Task: estimate the r2SCAN+D3(BJ) result for ScBr2Cl (P1) (remark: doubtful).
Answer: conduction-band effective mass 2.73 m_0

Task: estimate the HSE06 hybrid DFT result for PbZn4Se2Te3 (R3m).
Answer: volume per atom 29.7 Å³ per atom

Q: What does PET-MAD-S 1.6 (machine-learned potential) give for MgZn2S2Se (I-4m2) (sheared by +2.25% between the [110] and [001] axes)?
A: The isotropic average of the lattice thermal conductivity tensor at room temperature is 13.21 W m-1 K-1, the phonon thermal conductivity perpendicular to the c-axis at room temperature is 14.45 W m-1 K-1 and the orientation-averaged phonon thermal conductivity at room temperature for isotopically pure material is 13.73 W m-1 K-1.

Q: What does r2SCAN meta-GGA give for Zr3B4 (Immm)?
A: The room-temperature resistivity is 20.5 micro-ohm cm.

Task: estimate the MVS result for Al5NP4 (R3m).
Answer: conduction-band effective mass 0.30 m_0

Task: estimate the v2-sregTM result for VP (P-6m2).
Answer: theoretical electronic band gap 0.00 eV

Q: What does HSEsol give for Li2CuPS4 (I-4)?
A: The bulk modulus B_0 is 49 GPa.

Q: What does DFT (PBEsol) give for Na2YAgBr6 (R3)?
A: The volume per atom is 30.8 Å³ per atom.

Q: What does HSE06 hybrid DFT give for HfNbRh6 (P4/mmm)?
A: The theoretical electronic band gap is 0.00 eV.

Task: estimate the GFN1-xTB (tight binding) result for SnGeSi4 (P3m1) (at 2 GPa).
Answer: volume per atom 23.3 Å³ per atom

Task: estimate the DFT (PBEsol) result for In4Al3PAs6 (R3m).
Answer: harmonic average of the effective mass of holes over crystal directions 0.102 m_0

Q: What does r2SCAN meta-GGA give for Zn4As2IBr (I-4)?
A: The formation energy is -0.51 eV/atom.

In experiments on SrSn2As2 (R-3m), the volume is 27.27 Å³/atom (diffraction).
Task: estimate the DFT (PBEsol) result for SrSn2As2 (R-3m).
Answer: volume per atom 27.2 Å³ per atom

Measurements on unstrained Ga0.5In0.5Sb (alloy, F-43m) find a band gap of 0.43 eV.
Q: What does PBE0 give for InGaSb2 (P-4m2) (sheared by +3.6% between the [110] and [001] axes)?
A: The theoretical direct band gap is 0.759 eV.

Q: What does DD-r2SCANH+SOC give for TeOBr2 (Pca21)?
A: The theoretical direct band gap is 3.139 eV.

Q: What does rev-vdW-DF2 give for K2HfF4BrCl (Cm) (under an applied pressure of 6 GPa)?
A: The theoretical direct band gap is 4.944 eV.

Q: What does r2SCAN meta-GGA give for La4Al3PtGe4 (C2)?
A: The mean interatomic distance between aluminum and its 3 nearest neighbouring atoms is 2.503 Å and the mean interatomic distance between platinum and its 3 nearest neighbouring atoms is 2.501 Å.

Task: estimate the HSE06 hybrid DFT result for HfSeH2 (R3m) (-2.25% isotropic strain within the (0001) plane).
Answer: theoretical electronic band gap 0.96 eV

Q: What does DFT (PBEsol) give for CaMg3C4N8 (R-3m)?
A: The birefringence (n_e − n_o) is 0.523.

Task: estimate the HSE06 hybrid DFT result for Mg4PtCuGe2 (P-6m2).
Answer: theoretical electronic band gap 0.00 eV

Task: estimate the DFT (PBEsol) result for AlAsO4 (P21).
Answer: conduction-band effective mass 0.57 m_0

Task: estimate the MACE-MPA-0 (machine-learned potential) result for CsNaPH (P3m1).
Answer: arithmetic mean of the Voigt and Reuss shear moduli 10.13 GPa, VRH Young's modulus 25.02 GPa, elastic constant C11 41.66 GPa, elastic constant C12 13.74 GPa, elastic constant C13 7.80 GPa and elastic constant C33 16.47 GPa

Q: What does DFT (PBEsol) give for Sn3PtO8 (Immm)?
A: The conduction-band effective mass is 0.33 m_0.

Experiment gives SiO2 (P3221) a volume of 12.58 Å³/atom (diffraction).
Q: What does PET-OMAD-S (machine-learned potential) give for α-quartz SiO2 (P3221)?
A: The volume per atom is 12.9 Å³ per atom.

Task: estimate the HSE06 hybrid DFT result for LiCuIn2Te2Se2 (Fmm2).
Answer: formation energy -0.68 eV/atom

Task: estimate the r2SCAN+SOC result for Ba2Al3Si (P-6m2).
Answer: volume per atom 29.7 Å³ per atom

Task: estimate the PET-MAD-S 1.6+D3(BJ) (machine-learned potential) result for YPdP (F-43m).
Answer: lowest q = 0 optical phonon frequency ν_opt (minus sign if imaginary) 169.9 1/cm

Task: estimate the HSE06 hybrid DFT result for MoRu3Si2 (P4/mmm).
Answer: volume per atom 12.8 Å³ per atom

Task: estimate the DFT (PBEsol) result for Ga2Al2B3As7 (I-4m2) (remark: without LO-TO splitting).
Answer: highest Γ-point phonon frequency 598 1/cm

Q: What does HISS give for BiCuO4 (Cmmm) (-1% isotropic strain within the (001) plane) (remark: doubtful: it relaxed to a cell whose proportions differ from the given one's by over 8%)?
A: The lowest q = 0 optical phonon frequency ν_opt (minus sign if imaginary) is -439.9 1/cm.

Task: estimate the GW (G₀W₀@PBE) result for PbTi2O5 (Pmmn).
Answer: theoretical direct band gap 4.654 eV

Task: estimate the r2SCAN meta-GGA result for Sr2ScAg3 (P4/mmm).
Answer: volume per atom 25.8 Å³ per atom